DFT results

According to DFT (PBEsol), CoSn2 [I4/mcm, #140] (-1.5% (001) biaxial strain) has a DOS near E_F (about ±0.2 eV) of 0.492 states/eV per atom, a strain energy per atom of 6.591 meV atom⁻¹ and a ⟨σ_∥⟩ (tension positive) of -3.920 GPa.

According to DFT (PBE), a two-dimensional structure of HfTaSe4 (+2% in-plane uniaxial strain perpendicular to the shortest lattice vector) has an in-plane transverse strain of -0.341 %.

At the DFT (PBEsol) level, CsCuTiN2 [P-4m2, #115] shows an average electron effective mass of 0.55 mₑ.

At the DFT (PBE) level, L10 NiPd (sheared by +1.2% between the [100] and [001] axes) shows a net spin moment of 0.52 μB/atom.

At the DFT (PBEsol) level, SmRuSi [P4/nmm, #129] (+1.6% (001) biaxial strain) shows an average volume per atom of 20.0 Å³ per atom. When unstrained SmRuSi (P4/nmm) is measured, the volume is 19.50 Å³/atom (diffraction).

According to DFT (PBEsol), a two-dimensional structure of In3GaTe2Se2 (+2% in-plane uniaxial strain perpendicular to the shortest lattice vector, other dimensions fixed) has an average electron effective mass of 0.17 mₑ.

At the optB88-vdW level, MoSSe [P3m1] shows an average volume per atom of 19.5 Å³ per atom.

According to DFT (PBEsol), InAl2As3 [P3m1, #156] (in the GaAl2As3 lattice) has a mean distance to the closest neighbouring atom of 2.424 angstrom and an average distance from the In site to its 4 nearest neighbors of 2.533 angstrom.

At the PET-OMAD-S (machine-learned potential) level, SnGe [Pmna] (+1% biaxial strain in the (001) plane, other dimensions held) shows a strain energy per atom of 1.846 meV atom⁻¹ and a ⟨σ_∥⟩ (tension positive) of 1.020 GPa.

At the DFT (PBE) level, RhCo [R-3m] (remark: not the ground state) shows a net spin moment of 0.95 μB/atom.

According to B3LYP, GeTiO4 [Cmmm, #65] has a computed band gap E_g of 3.15 eV.

According to DFT (PBEsol), TaIrCoAl [P4mm, #99] has an orientationally averaged ρλ figure of merit of 9.028 10⁻¹⁶ Ω m², a ρλ figure of merit for basal-plane transport of 9.031 10⁻¹⁶ Ω m², a c-axis resistivity scaling figure of merit (ρ_0λ) of 9.020 10⁻¹⁶ Ω m², a Poisson's ratio (Voigt–Reuss–Hill average) of 0.296, a longitudinal wave velocity of the polycrystalline aggregate of 5.307 km/s and a v_t (polycrystal) of 2.858 km/s.

According to PET-OMAD-S+D3(BJ) (machine-learned potential), Bi3AlO6 [R3, #146] (-3% (0001) biaxial strain) has a strain energy per atom of 17.76 meV atom⁻¹ and a ⟨σ_∥⟩ (tension positive) of -6.546 GPa.

According to HSE06@PBE, a two-dimensional structure of Bi4Te3Se3 has a computed min. direct gap of 1.751 eV.

At the DFT (PBEsol) level, WMo3N4 [P2/m, #10] ([010] axis strained uniaxially by +1%) shows a lattice parameter a of 4.892 angstrom, a lattice parameter b of 2.864 angstrom, a lattice constant c of 5.650 angstrom, a crystallographic density D_x of 11.07 g/cc, a mean distance to the closest neighbouring atom of 2.160 angstrom and a minimum first-shell distance around W of 2.156 angstrom.

According to rVV10, ZrMo3Te8 [Pm, #6] ([001] axis strained uniaxially by +2.4%) has a DOS near E_F (about ±0.4 eV) of 0.540 states/eV per atom, a strain energy per atom of 1.547 meV atom⁻¹ and a uniaxial stress (tension positive) of 0.678 GPa.

According to DFT (PBE), TiNb5 [P2/m] has a computed band gap E_g of 0.00 eV.

At the SevenNet-l3i5 (machine-learned potential) level, CdIn2Se2Te2 [C2, #5] ([100] axis strained uniaxially by +3%) shows a strain energy per atom of 3.653 meV atom⁻¹ and a uniaxial stress (tension positive) of 1.100 GPa.

According to DFT (PBEsol), Ta2Si [I4/mcm, #140] (-1.5% (100) biaxial strain) has a computed band gap E_g of 0.00 eV. When unstrained Ta2Si (I4/mcm) is measured, the band gap is 0 eV (metallic, no gap).

At the DFT-LDA level, Mn2FePd3 [Cmmm] shows a DOS near E_F (about ±0.2 eV) of 1.095 states/eV per atom, a spin polarization P close to the Fermi level of -20.33 % and a largest local magnetic moment (spin contribution) of 3.248 μ_B.

According to PW91, CsCl-type TiRu ([110] axis strained uniaxially by +2.4%) has an average volume per atom of 14.8 Å³ per atom. Measurements on unstrained TiRu (Pm-3m) find a volume of 14.42 Å³/atom (diffraction).

At the HSE06@PBE level, Pb7GeO8 [Cm] (on the lattice of Sn7GeO8) shows a computed min. direct gap of 1.997 eV.

According to RPBE, CsCNTe [Pnma, #62] has a computed min. direct gap of 3.154 eV.

At the DFT (PBEsol) level, L12 Pt3Sn [Pm-3m] shows a lattice parameter a of 4.007 angstrom, a crystallographic density D_x of 18.18 g/cc and a mean distance to the closest neighbouring atom of 2.833 angstrom. As measured, Pt3Sn (Pm-3m) has a = 4.01 Å (L1_2, 298 K).